Computed values

Compound	Space group	Case	Method	Remark	Net magnetic moment [μB per atom]	measured
TaVSe5	I4mm	at 4.5 GPa	TPSS	-	0.00	-
ordered W0.5Mo0.5Co3	P-6m2, #187	-	WC	-	0.19	-
La2CrO4	I4/mmm, #139	-	vdW-DF2	-	0.35	-
MoCrSi2	P21	-2.4% biaxial strain in the (001) plane, other dimensions held	DFT (r2SCAN)	doubtful	0.40	-
FeCo3	P4/mmm, #123	-	DFT (PBE)	-	1.88	-
TiVS4	P-3m1, #164	-	DFT (r2SCAN)	-	0.16	-
EuCdZnP2	P3m1	+3% biaxial strain in the (11-20) plane, other dimensions held	DFT (PBEsol)	-	1.40	-
TlFeSn2O6	P4mm, #99	-	DFT (r2SCAN)	-	0.00	-
YMn2GeC	Cmcm, #63	moments aligned ferromagnetically	optB86b-vdW	-	0.52	-
Hf2MoVO8	Cmm2	-	DFT (PBE)	-	0.25	-
LiFeS2O8	C2/m, #12	at a pressure of 4 GPa	DFT (PBE)	-	0.42	-
Ruddlesden–Popper Sr3V2O7	-	-	DFT (PBE)	-	0.14	-
CsCr3F10	Fm-3m	-	DFT (r2SCAN)	-	0.64	-
VNbO4	P-421m, #113	(100)-layered antiferromagnetic order	DFT (PBE)	-	0.00	-
NaCrO2	C2/m, #12	(001) plane strained biaxially by -1.5%	PBE+U	-	0.00	-
AgCrS2	P-3m1, #164	-	HSEsol	-	0.75	-
Co2PtPd	Pmmm, #47	moments aligned ferromagnetically	DFT (PBE)	-	1.13	-
EuCd2Sb2	P-3m1, #164	at a pressure of 6 GPa	DFT (r2SCAN)	-	1.40	EuCd2Sb2 (trigonal, P-3m1) at ambient pressure: saturation moment per atom 1.4 μB (single crystal, in a saturating field, 2 K, isothermal magnetisation)
Fe2Co2N	P4/mmm, #123	at a pressure of 5 GPa	optB88-vdW	-	1.47	-
WVSe2Te2	P-6m2, #187	moments aligned ferromagnetically	DFT (LDA)	-	0.12	-
Nb2TiVO8	Cm, #8	-	DFT (PBEsol)	-	0.18	-
NbWCo6	P-6m2	spins ferromagnetic	DFT (r2SCAN)	-	0.37	-
Ca5Ni2Sb	I4/mcm, #140	-	DFT (PBE)	-	0.00	-
VNiP	F-43m	+2.4% shear strain between [001] and [110]	DFT (PBE)	-	0.59	-